Simulation summary

crystal	space group	case	experiment	theory	result
beta-CuCNS	P63mc, hexagonal	+3.38% shear strain between [0001] and [11-20]	unstrained CuCNS (P63mc): band gap 3.6 eV	GLLB-SC	theoretical band gap 3.94 eV
Cs2NaAsF6	Fm-3m	-	-	GGA-PBEsol	bulk modulus 38 GPa
Sc5Ag4Al	P4/mmm, tetragonal	-	-	HSEsol	volume 19.4 Å³ per atom
Ca2LaYCu2Se6	Pm, monoclinic	-	-	HSE	density 5.012 g/cm³; mean distance to the nearest neighbour 2.720 Å; lattice constant a 8.442 Å; lattice constant b 4.051 Å; lattice constant c 8.981 Å; β of the conventional cell 101.3 °